Compound; Symmetry; measured; Theory; Volume [Å³ per atom]
In2GeTe4; #82; -; r2SCAN+rVV10; 36.1
HfTiIr6; #123; -; r2SCAN; 14.8
Y3InSe6; #146; -; r2SCAN; 28.1
CaGaGe; #194; volume = 22.31 Å³/atom (diffraction); r2SCAN; 22.1
Zr9Re4P; #194; -; r2SCAN; 19.9
SrZnBiH; #129; -; r2SCAN+rVV10; 21.9
Y3U2O10; C2/m; -; r2SCAN; 12.6
Ag5AuCd4; P-1; -; r2SCAN; 18.4
AuAs2; #15; -; r2SCAN; 21.9
CuIn3P2S2; #115; -; HSE06; 23.6
Tl6WO12; R-3; -; r2SCAN; 13.6
YPt8P2; #12; -; r2SCAN; 16.2
SrSn3S4; #166; -; r2SCAN; 25.6
Ba4CaMn2MoO12; #160; -; r2SCAN+U; 14.4
Cu2InAlSe2S2; P1; -; r2SCAN; 21.3
Ba2S3; C2/c; -; r2SCAN; 30.4
Sr2Pt3Si5; #72; -; r2SCAN; 18.1
AuI2; #2; -; r2SCAN+rVV10; 34.1
Hg4SeS3; #31; -; r2SCAN; 26.9
tetradymite-type Hf2PTe2; R-3m; -; r2SCAN+rVV10; 24.7
SrPtZn3Ge; #187; -; r2SCAN; 19.0
Ta2Os5SiB2; #127; -; r2SCAN; 12.8
MnCo5Ga2; #139; -; r2SCAN; 11.6
K2GeSi6O15; #2; K2GeSi6O15 (Cc): volume = 13.29 Å³/atom (diffraction); r2SCAN; 12.8
CuRu2V3O12; #2; -; r2SCAN+U; 13.1
Rh4Pd2In2C; #123; -; r2SCAN; 14.6
HfZr4C4; #2; -; r2SCAN; 14.4
YAu6Si2; #123; -; r2SCAN; 18.1
V5InC2; #71; -; r2SCAN; 12.0
Mg2ZnTe3; #44; -; r2SCAN+rVV10; 31.6
NbN; Fm-3m; volume = 10.50 Å³/atom (diffraction); r2SCAN; 10.7
YCuSn2; Cmcm; -; r2SCAN; 22.8